## BaAuGe3 (I4mm)
MS-B86bl results
mean atomic volume: 22.6 Å³/atom

## orthorhombic Pd9AlIn2 (Immm)
HSEsol results
mean atomic volume: 15.1 Å³/atom

## tetragonal PdRh2Ga3 (P4/mmm)
PET-OMat-S (machine-learned potential) results
mean atomic volume: 14.4 Å³/atom

## cubic Li2AgSn (F-43m)
r2SCAN results
DOS near EF (about ±0.2 eV): 0.259 states/eV per atom
Fermi velocity averaged over the Fermi surface: 10.36 10⁵ m/s

## rutile GeO2 (P42/mnm), +2% uniaxial deformation along [110]
PBEsol results
lowest Γ-point phonon frequency excluding acoustic modes (imaginary reported as negative): 153.9 cm⁻¹
mean clamped-ion dielectric constant: 4.457
direction-averaged n(0): 2.111
measured: unstrained GeO2 (P42/mnm): electronic permittivity = 4.4 (along c); unstrained GeO2 (tetragonal, rutile, P42/mnm): refractive index = 2.05

## orthorhombic Cs2AgAs (Cmcm)
PBEsol results
polycrystalline shear wave velocity: 1.155 km/s
ΘD (elastic): 117.8 K

## rhombohedral CuSiAsS (R3m)
r2SCAN results
remark: without LO-TO splitting
highest Γ-point phonon frequency: 561 cm⁻¹

## tetragonal ScZn2NiB (P4/mmm)
SevenNet-0 (machine-learned potential) results
Hill-averaged shear modulus GH: 55.25 GPa
Hill Young's modulus EH: 148.7 GPa
stiffness matrix element C11: 341.6 GPa
stiffness matrix element C12: 75.96 GPa
stiffness matrix element C13: 83.78 GPa
stiffness matrix element C33: 278.6 GPa

## tetragonal Y3Sc2In2N7 (I4/mmm)
r2SCAN results
heat of formation: -1.39 eV/atom

## tetragonal TaRuRh2 (P4/mmm)
HISS results
remark: without LO-TO splitting
highest Γ-point phonon frequency: 245 cm⁻¹

## SrTa2Si2C (P4/mmm)
HSE06 results
calculated energy gap: 0.00 eV

## Mn5NiSn2N2 (I4/mmm)
r2SCAN results
DOS near EF (about ±0.4 eV): 0.549 states/eV per atom
spin polarisation near the Fermi level: -36.40 %
highest Γ-point phonon frequency of the simulation cell: 511.4 cm⁻¹
maximum local spin moment: 3.322 μ_B

## triclinic ZrWSn2Se4S4 (P-1)
PBEsol results
DOS near EF (about ±0.4 eV): 0.435 states/eV per atom
Hill-averaged shear modulus GH: 19.55 GPa
Hill Young's modulus EH: 48.72 GPa
highest Γ-point phonon frequency of the simulation cell: 333.5 cm⁻¹
ν_VRH: 0.246
longitudinal sound speed in the polycrystalline material: 3.246 km/s

## Mg3STe2 (P-3m1), +2% biaxial strain in the (10-10) plane
r2SCAN results
remark: without LO-TO splitting
highest Γ-point phonon frequency: 301 cm⁻¹

## Ca2C4N4SeS3 (P1)
r2SCAN results
remark: doubtful
electron band mass: 1.40 mₑ

## rhombohedral Cd2Pb2SnS5 (R3m)
PET-OMat-S+D3(BJ) (machine-learned potential) results
bulk modulus: 63 GPa

## tetragonal Au2Cu2SnIn (I4mm)
PBEsol results
mean atomic volume: 17.5 Å³/atom

## CdHg2S3 (P1)
r2SCAN+D3(BJ) results
highest Γ-point phonon frequency of the simulation cell: 343.3 cm⁻¹

## Ti2N (P-3m1)
HSE06 results
mean atomic volume: 12.1 Å³/atom
measured: Ti2N (I41/amd): volume = 12.58 Å³/atom (diffraction)

## rhombohedral TiMoS4 (R3m)
LDA results
heat of formation: -1.24 eV/atom

## tetragonal NbPd4 (I4/m)
HSE06 results
mean atomic volume: 15.2 Å³/atom

## tetragonal Mg4O3S (I-42m), at 12 GPa
r2SCAN results
εs: 8.6

## Nb4VCrC2N4 (Cm), -3% biaxial strain in the (100) plane
PBEsol results
remark: without LO-TO splitting
highest Γ-point phonon frequency: 771 cm⁻¹

## Pt7In (Fm-3m)
PET-MAD-S 1.6 (machine-learned potential) results
heat of formation: -0.22 eV/atom

## Ta2WRu (Fm-3m)
SevenNet-l3i5 (machine-learned potential) results
heat of formation: -0.29 eV/atom

## cubic CaLaPb6 (Fm-3m)
PET-OMAD-S (machine-learned potential) results
bulk modulus: 41 GPa

## In2GaAlAs3P (Cm), -1% biaxial strain in the (001) plane
r2SCAN results
mean atomic volume: 24.5 Å³/atom

## tetragonal CdF2 (P42/mnm)
r2SCAN results
mean atomic volume: 15.3 Å³/atom
measured: CdF2 (Fm-3m): volume = 13.03 Å³/atom (diffraction)

## tetragonal CsCuC2 (P42/mmc), +1.5% uniaxial deformation along [110]
r2SCAN+D3(BJ) results
lowest Γ-point phonon frequency excluding acoustic modes (imaginary reported as negative): 28.36 cm⁻¹
mean clamped-ion dielectric constant: 3.580
direction-averaged n(0): 1.892

## hexagonal Mo4AlGeC2 (P-6m2)
HSE06 results
remark: doubtful: it includes the strain energy of another functional's geometry
heat of formation: -0.12 eV/atom

## tetragonal Pd2InSn (P4/mmm), fixed Pd2InAl cell
N12 results
remark: doubtful
Fermi velocity averaged over the Fermi surface: 8.061 10⁵ m/s
ħω_p,c: 6.652 eV

## tetragonal In2Al2AsSb3 (P-4m2), fixed In2Al2PSb3 cell
PET-OMAD-S (machine-learned potential) results
remark: without LO-TO splitting
highest Γ-point phonon frequency: 336 cm⁻¹